DFT results

## CrIr [Cmmm, No. 65]
r2SCAN+rVV10 results
volume: 12.7 A^3/atom

## Nb8Sn [I4/mmm, No. 139]
r²SCAN results
volume: 18.4 A^3/atom

## LaSeO3F [P21/m, No. 11]
r2SCAN+D3(BJ)-ATM results
volume: 19.1 A^3/atom

## CsLaS2 [R-3m, No. 166]
PET-OMAD-S (machine-learned potential) results
volume: 31.4 A^3/atom

## CuIn [P4/mmm]
SevenNet-0 (machine-learned potential) results
remark: doubtful: it relaxed to a cell whose proportions differ from the given one's by over 8%
volume: 17.7 A^3/atom

## Cs2KCr3Te6 [C2/m]
GGA-PBEsol results
volume: 30.3 A^3/atom

## Cd2HgTe3 [Pmn21, No. 31]
r²SCAN results
volume: 35.3 A^3/atom

## Ti2TaNbC4 [P4mm]
r²SCAN results
volume: 10.7 A^3/atom

## Hf2TiRu2NiGa2Al [Pm, No. 6]
GGA-PBEsol results
volume: 15.5 A^3/atom

## Zr3Co2PtAl3 [P-62m, No. 189]
r²SCAN results
volume: 16.4 A^3/atom

## Sc2BiO [P4/nmm, No. 129]
GGA-PBEsol results
volume: 18.3 A^3/atom

## K2AuAgO4 [Amm2, No. 38]
MACE-MPA-0 (machine-learned potential) results
volume: 20.5 A^3/atom

## LaCuGe2 [Cmcm]
GGA-PBEsol results
volume: 19.6 A^3/atom

## Pd8Ag5Au [C2/m]
PET-OMAD-S (machine-learned potential) results
volume: 15.4 A^3/atom

## TiPd3Zn2 [P4/mmm]
PET-OMat-S (machine-learned potential) results
volume: 14.9 A^3/atom

## zinc-blende GaN
MACE-MPA-0+D3(BJ) (machine-learned potential) results
volume: 11.4 A^3/atom
experiment: GaN (P63mc): volume 11.52 Å³/atom (diffraction)

## AgMnO2 [C2/m, No. 12]
r²SCAN results
remark: not the ground state
volume: 12.5 A^3/atom

## AgZnPO4 [I-4, No. 82]
SevenNet-l3i5 (machine-learned potential) results
volume: 14.9 A^3/atom
experiment: AgZnPO4 (P21/c): volume 14.08 Å³/atom (296 K, diffraction)

## Fr3CuAg2Sb2 [C2/m]
r²SCAN results
volume: 38.6 A^3/atom

## SnGe4Se2Te3 [R3m, No. 160]
r²SCAN results
volume: 27.1 A^3/atom

## Mg4LaIr2 [P42/mnm, No. 136]
PET-OMat-S (machine-learned potential) results
volume: 20.7 A^3/atom

## TaNbRh6Co6Al2 [Imm2]
MACE-MPA-0 (machine-learned potential) results
volume: 13.4 A^3/atom

## Rb2Cd2OSe2 [C2/m, No. 12]
MACE-MPA-0 (machine-learned potential) results
volume: 28.2 A^3/atom

## CsAgO [I4/mmm, No. 139]
r²SCAN results
volume: 27.2 A^3/atom
experiment: volume 26.96 Å³/atom (diffraction)

## Zr3N4 [R-3m, No. 166]
GGA-PBEsol results
volume: 12.0 A^3/atom
experiment: Zr3N4 (I-43d): volume 10.94 Å³/atom (diffraction)

## HfZrS [Imm2, No. 44]
GGA-PBEsol results
volume: 19.3 A^3/atom

## CdHg3Te4 [I-42m, No. 121]
HSE results
volume: 35.3 A^3/atom

## LuBiO3 [Pnma, No. 62]
HSE results
volume: 14.5 A^3/atom

## MgBeSn2P4 [I-4]
HSE results
volume: 22.1 A^3/atom

## Sn4Cd2Te5S [Cmmm, No. 65]
HISS results
volume: 30.0 A^3/atom

## BaSI [C2/m, No. 12]
PET-OMat-S (machine-learned potential) results
volume: 38.5 A^3/atom

## Ca2BiAs [P4/mmm]
r²SCAN results
volume: 27.0 A^3/atom